Computed values

| crystal | space group | system | theory | remark | result | measured |
|---|---|---|---|---|---|---|
| ZrSn3C4 | P-43m | +1.5% uniaxial strain along [001], other dimensions held | LDA | doubtful: it includes the strain energy of another functional's geometry | energy relative to the unstrained cell 6.455 meV/atom | - |
| Cu2ReBr6 | - | sheet | r²SCAN | - | electron affinity 4.94 eV | - |
| NbTaCN | P3m1 | - | PET-MAD-S 1.6 (machine-learned potential) | - | volume 13.6 Å³ per atom | - |
| Cr$_{2}$IBr$_{5}$ | - | two-dimensional structure, in-plane ε$_{xx}$ = ε$_{yy}$ = -1% | r2SCAN+rVV10 | - | magnetic moment 0.75 μB per atom | - |
| Cd$_{6}$P$_{3}$As | R-3m | - | PET-OMAD-S (machine-learned potential) | - | formation energy 0.14 eV per atom | - |
| TiWZr$_{2}$Si$_{4}$ | Pm | under uniaxial strain of -2.4% in the [100] direction | vdW-DF-C09 | - | density of states within about 0.2 eV of the Fermi level 0.565 states/eV per atom | - |
| CdLi$_{2}$SiO$_{4}$ | C2/m | - | PBEsol | - | lattice constant a 9.673 Å; lattice constant b 2.827 Å; lattice constant c 5.681 Å; density 4.692 g/cm³; mean distance to the nearest neighbour 1.902 Å; β of the conventional cell 95.72 ° | - |
| Ti$_{2}$ScKO$_{6}$ | P4/mmm | - | HSE06 | - | calculated smallest direct gap 3.339 eV | - |
| Al4TeSeS2 | Pm | - | PET-OMat-S (machine-learned potential) | - | lowest optical phonon at the zone centre (negative if imaginary) 53.07 cm⁻¹ | - |
| Cu$_{3}$Sr$_{2}$O$_{4}$Br$_{2}$ | I4/mmm | under uniaxial strain of +0.5% in the [001] direction | vdW-DF | - | density of states within about 0.4 eV of the Fermi level 0.306 states/eV per atom; largest spin moment on one atom 0.000 μB | - |
| WZ indium phosphide | - | - | PBEsol | - | density 4.771 g/cm³; mean distance to the nearest neighbour 2.543 Å; lattice constant a 4.149 Å; lattice constant c 6.808 Å; mean distance from the P site to its 4 nearest neighbours 2.545 Å | InP (P63mc): a = 4.142, c = 6.801 Å (nanostructure, X-ray diffraction); InP (cubic, F-43m): density = 4.79 g/cm³ |
| tetragonal strontium titanate | - | -3.6% equibiaxial strain in (001), other strain components zero | PET-OMat-S (machine-learned potential) | - | energy relative to the unstrained cell 40.95 meV/atom; mean in-plane stress, positive in tension -16.17 GPa | - |
| GeSiO$_{4}$ | P-6m2 | - | PBE | - | electron effective mass 0.53 electron masses | - |
| Ga$_{2}$CO | P-6m2 | - | PBE | - | calculated band gap 0.00 eV | - |
| SnSi3C2Ge2 | Cmm2 | - | PET-OMat-S (machine-learned potential) | - | lowest optical phonon at the zone centre (negative if imaginary) 62.06 cm⁻¹ | - |
| RuNi | P4/mmm | with the lattice vectors of NiFe | PBEsol | - | bulk modulus 451 GPa | - |
| L12 AuPd$_{3}$ | - | - | PBEsol | without LO-TO splitting | highest zone-center phonon 209 cm⁻¹ | - |
| LaYAl2O6 | P4/mmm | - | r2SCAN+rVV10 | - | electron effective mass 0.52 electron masses | - |
| GaAlCaSe$_{4}$ | I-4 | - | PET-MAD-S 1.6 (machine-learned potential) | - | lowest optical phonon at the zone centre (negative if imaginary) 74.49 cm⁻¹ | - |
| Zn$_{6}$SeTe$_{5}$ | Cmmm | - | PBEsol | - | volume 22.0 Å³ per atom | - |
| GaAl2As3 | P3m1 | - | GW (G0W0 from PBE) | - | calculated band gap 1.79 eV | - |
| Sn | Pm-3m | - | MS2 | doubtful | density of states within about 0.2 eV of the Fermi level 0.552 states/eV per atom | - |
| scandium tantalate | P-4m2 | with the lattice vectors of YTaO$_{4}$ | AM05 | - | calculated band gap 2.49 eV | - |
| HZO | Cmmm | under uniaxial strain of +1% in the [100] direction | WC | - | calculated smallest direct gap 3.584 eV | - |